NbS4 (space group C2/m, no. 12) | HSEsol | calculated band-gap energy: 1.5 eV
Al2SiO2N2 (space group P2/m, no. 10) | HSE06 hybrid DFT | calculated band-gap energy: 5.0 eV; vs measured: Al2SiO2N2 (beta-sialon, P63/m): band gap 5.0 eV (ceramic)
Zr2NbN2 (space group P4/nmm, no. 129) | r2SCAN meta-GGA | calculated band-gap energy: 0.0 eV
Zn2MnO3 (space group Cmc21) | HSE06 hybrid DFT | calculated band-gap energy: 2.0 eV
Sm(OH)F2·H2O (space group Amm2) | vdW-DF-cx (remark: 4f levels left out) | calculated band-gap energy: 5.3 eV
NaCu2TiO4 (space group I-42m, no. 121) | r2SCAN meta-GGA | calculated band-gap energy: 0.0 eV
Fe2TaIn (space group Fm-3m, no. 225) | r2SCAN meta-GGA | calculated band-gap energy: 0.0 eV
KIn3S4 (space group R-3m, no. 166) | r2SCAN meta-GGA | calculated band-gap energy: 1.1 eV
CsTl2LaF6 (space group P-3m1) | HSE06 hybrid DFT | calculated band-gap energy: 5.2 eV
CsSbF6 (space group R-3) | GW (G0W0@r2SCAN) | calculated band-gap energy: 10.6 eV
TlSrTaO4 (space group P4/nmm, no. 129) | HSE06 hybrid DFT | calculated band-gap energy: 3.1 eV
KSb2F11 (space group P-1) | HSE06 hybrid DFT | calculated band-gap energy: 6.9 eV
ThAuGe (space group P63/mmc, no. 194) | r2SCAN meta-GGA | calculated band-gap energy: 0.0 eV
NaNiF2 (space group P4/mmm, no. 123) | HSE06 hybrid DFT | calculated band-gap energy: 2.0 eV
Tm(OH)3 (space group P1, no. 1) | HSE06 hybrid DFT (remark: 4f levels left out) | calculated band-gap energy: 6.7 eV
ordered Se2I0.5Br0.5 (space group P1, no. 1) | HSE06 hybrid DFT | calculated band-gap energy: 1.4 eV
Tl2CO3·H2O (space group C2, no. 5) | HSE06 hybrid DFT | calculated band-gap energy: 3.7 eV
Na2InSbS4 (space group R-3m, no. 166) | r2SCAN meta-GGA | calculated band-gap energy: 1.4 eV
K4SeS2 (space group R-3m, no. 166) | evGW0 | calculated band-gap energy: 3.8 eV
Ca2MgN2 (space group I4/mmm, no. 139) | DFT (PBE) | calculated band-gap energy: 0.0 eV
NaAgAs2S4 (space group P1) | HSE06 hybrid DFT | calculated band-gap energy: 2.4 eV
Ba2TaO3(BO3) (space group P-1, no. 2) | r2SCAN meta-GGA | calculated band-gap energy: 3.8 eV
CsCrTe2 (space group I-4m2, no. 119) | r2SCAN meta-GGA | calculated band-gap energy: 0.0 eV
Sc3Be3Al2B (space group P-62m, no. 189) | DFT (PBE) | calculated band-gap energy: 0.0 eV
CoTiNbO6 (space group R3), no spin | r2SCAN+U | calculated band-gap energy: 2.4 eV
NiSbAs (space group Pmn21, no. 31) | r2SCAN meta-GGA | calculated band-gap energy: 0.0 eV
Li5Nb3O6F2 (space group Cm, no. 8), no spin | r2SCAN meta-GGA | calculated band-gap energy: 1.7 eV
ScTiN2 (space group Fd-3m) | r2SCAN meta-GGA | calculated band-gap energy: 0.0 eV
KMoO2 (space group R-3m, no. 166) | r2SCAN+U | calculated band-gap energy: 3.4 eV
Na2GeN2 (space group Ibam) | HSE06 hybrid DFT | calculated band-gap energy: 2.7 eV
ScCo3C (space group Pm-3m) | DFT (PBEsol) | calculated band-gap energy: 0.0 eV
ordered ZnTe0.75S0.25 (space group I-42m, no. 121) | DD-RSH-CAM with spin-orbit coupling | calculated band-gap energy: 2.5 eV